First-principles data

| compound | symmetry | case | experiment | theory | remark | result |
|---|---|---|---|---|---|---|
| CrIn₂O₄ | Fd3̄m, cubic | - | - | DFT-r2SCAN | not the ground state; doubtful | density of states within about 0.4 eV of the Fermi energy 0.459 states/eV per atom |
| WReSe4 | - | sheet | - | optB88-vdW | - | density of states within about 0.2 eV of the Fermi energy 0.377 states/eV per atom |
| β-GaSe | P63/mmc | - | band gap 1.92 eV (powder, diffuse reflectance) | HSE06@PBE | - | computed energy band gap 1.60 eV |
| 19H-SiC | - | +2.4% biaxial strain in the (0001) plane, other dimensions held | unstrained SiC (alpha, wurtzite, P63mc): electron mass 0.6 m_e (300 K) | GFN1-xTB (tight binding) | - | CBM effective mass 0.64 m0 |
| GeO2 | Pa-3 | at 8 GPa | GeO2 (P42/mnm) at ambient pressure: volume 9.21 Å³/atom (diffraction) | DFT-PBE | - | volume per atom 8.7 Å3/atom |
| B2 TlBr | - | - | volume 31.52 Å³/atom (diffraction) | DFT-PBE | - | volume per atom 33.0 Å3/atom |
| KCuTiN₂ | P4̄m2, tetragonal | on the lattice of RbCuTiN2 | - | RPBE | - | computed minimum direct band gap 1.339 eV |
| Ta₂Nb₂MoRuN₆ | P6̄, hexagonal | - | - | DFT-PBEsol | - | density of states within about 0.4 eV of the Fermi energy 0.566 states/eV per atom |
| LaBi₂FeO₆ | R3, rhombohedral | at 15 GPa | - | DFT-r2SCAN | - | net magnetic moment μ 0.50 μB/atom |
| In₂Ga₂SbAs₂P | Pmm2, orthorhombic | - | - | PET-OMat-S (machine-learned potential) | - | arithmetic mean of the Voigt and Reuss shear moduli 28.94 GPa; VRH-averaged elastic modulus E 73.11 GPa |
| Mn3Ge | P63/mmc | - | ordered moment 2.5 μB (for Mn, roughly, at 100 K, by neutron diffraction, on a powder) | DFT (LDA) | - | density of states within about 0.2 eV of the Fermi energy 1.451 states/eV per atom; spin polarization ratio near the Fermi energy 52.75 %; largest atomic spin magnetic moment 1.231 μB |
| NaZnHBr2 | Pmmm | at 5 GPa | - | DFT-PBE | - | volume per atom 18.3 Å3/atom |
| BaSrZrPbO₆ | F4̄3m, cubic | - | - | DFT-PBEsol | - | CBM effective mass 0.37 m0 |
| ZnGeO₂ | P4mm, tetragonal | - | - | rev-vdW-DF2 | doubtful | direction-averaged hole mass mh (harmonic mean) 0.887 m0 |
| Mg₅ZnO₆ | C2/m, monoclinic | - | - | PBE0@PBE | - | computed energy band gap 5.94 eV |
| MgCdHF₃ | Cmcm, orthorhombic | at 6 GPa | - | PBE0@PBE | - | computed minimum direct band gap 7.474 eV |